DFT results

With GGA-PBEsol, we obtain for fct CoPt (+2% uniaxial strain along [001]) (remark: without LO-TO splitting) a top optical phonon of 216 cm⁻¹. Calculations on triclinic CuAgZnSiSTe₃ [No. 1] (-1.6% biaxial strain in the (001) plane) with GGA-PBEsol (remark: without LO-TO splitting) yield a top optical phonon of 426 cm⁻¹. Experimentally, unstrained VRu (Pm-3m) has a volume of 13.37 Å³/atom (diffraction). Calculations on B2 VRu [Pm-3m] (-1% biaxial strain in the (111) plane) with rSCAN yield a volume of 13 Å³ per atom. With vdW-DF, we obtain for monoclinic ScAgSe₂ [No. 12] a volume of 26 Å³ per atom. With r²SCAN, we obtain for rhombohedral KZn₂Cd₂As₃ [No. 166] a volume of 24 Å³ per atom. Calculations on rhombohedral Pt₄SiP [No. 166] with PET-OMat-S (machine-learned potential) yield an energy of formation of -0.5 eV per atom. As measured, Mg2Si (Fm-3m) has a band gap of 0.77 eV (antifluorite, 0 K, indirect). Calculations on cubic Mg₂Si (magnesium silicide) [No. 225] with r2SCANh yield a theoretical band gap of 0.8 eV. With MACE-MPA-0 (machine-learned potential), we obtain for Zr3ScCd4 [I4mm] an elastic constant C44 of 42.14 GPa, a Poisson's ratio (Hill average) of 0.298, a longitudinal speed of sound in a polycrystal of 3.764 km/s, a transverse speed of sound in a polycrystal of 2.020 km/s and an elastic Debye temperature of 238.6 K.